Simulation summary

Calculations on the (110) surface plane of ordered CsAuBr1.5Cl1.5 [Fmm2] (8.0 Å slab) with HSE06@PBE (remark: doubtful: the k-mesh, or the interpolation on it, may be too coarse) yield an ionization energy of 7.40 eV.
Calculations on the (110) surface plane of B1 AgCl (9.6 Å slab) with PBEsol yield an ionization energy of 5.46 eV. As measured, AgCl (Fm-3m) has an ionisation energy of 6 eV (photoemission threshold).
Calculations on an isolated sheet of ordered PtS0.5Se1.5 with r2SCAN (remark: doubtful) yield an ionization energy of 6.25 eV.
Calculations on the (11-20) surface of CaCuAlSb2 [P3m1] (6.6 Å film) with PBE yield an ionization energy of 3.90 eV.
Calculations on the (11-20) surface plane of ordered MgS0.5Se0.5 [P3m1] (10.4 Å slab) with revTPSS yield an ionization energy of 6.38 eV.
Calculations on an isolated sheet of r-BN [R3m] (layer number N = 1) with HSE06 yield an ionization energy of 6.64 eV.
Calculations on the (100) surface plane of Zn3S2Se [Imm2] (3.9 Å slab) with PBE0@PBE yield an ionization energy of 7.17 eV.
With PBE+D3(BJ), we obtain for an isolated sheet of PtS2 [P-3m1] (number of layers: 2) an ionization energy of 5.51 eV.
With r2SCAN, we obtain for an isolated sheet of CaBr2 an ionization energy of 8.00 eV.
With PBE, we obtain for the (110) surface plane of MgO (22.3 Å slab) an ionization energy of 4.63 eV. In experiments on MgO (Fm-3m), the ionisation energy is 6.7 eV (MIES).
With PBE0@PBE, we obtain for a sheet of BaFI an ionization energy of 7.92 eV.
Calculations on the (110) surface plane of CsBrF [I4/mmm] (9.1 Å slab) with HSE06@PBE yield an ionization energy of 6.64 eV.
With LDA, we obtain for the (11-20) surface plane of In2NP [R3m] (5.7 Å slab) an ionization energy of 5.16 eV.
Calculations on the (010) surface plane of ordered Hf0.5Zr0.5O2 [Pmmn] (3.6 Å slab) with LDA yield an ionization energy of 6.62 eV.
Calculations on a sheet of SnSb2Te4 [R-3m] (1 layer) with rev-vdW-DF2 yield an ionization energy of 5.08 eV.
With rev-vdW-DF2, we obtain for an isolated sheet of 3R-MoS2 [R3m] (number of layers: 2) (remark: doubtful) an ionization energy of 5.64 eV. Experimentally, MoS2 (2H monolayer, P63/mmc) has an ionisation energy of 6.02 eV (monolayer, UPS).
With PBE0@PBE, we obtain for the (100) surface plane of Na4ZrCO6 [C2] (14.0 Å slab) an ionization energy of 6.09 eV.
With vdW-DF2, we obtain for an isolated sheet of As2Se3 an ionization energy of 5.35 eV.
With HSE06@PBE, we obtain for the (0001) surface of α-Ga2O3 [R-3c] (9.1 Å film) an ionization energy of 8.17 eV.
Calculations on an isolated sheet of PbZnO2 [P4mm] (layer number N = 1) with LDA (remark: doubtful) yield an ionization energy of 4.39 eV.
With HSE06@PBE, we obtain for the (11-20) surface of ZnGaPS [R3m] (5.7 Å film) an ionization energy of 6.26 eV.
Calculations on neutral antisite arsenic on the germanium sublattice (site 1 of 2) in a sheet of GeAsSe (simulation box of 24 atoms) with PBEsol yield an ionization energy of 4.36 eV.
Calculations on a film, in (001) orientation, of SnO2 (ca. 8 Å thick, outermost tin exchanged for hafnium) with r2SCAN yield an ionization energy of 5.36 eV.
Calculations on the (110) surface plane of ordered K0.5Na0.5H [P4/mmm] (10.3 Å slab) with optB88-vdW yield an ionization energy of 3.86 eV.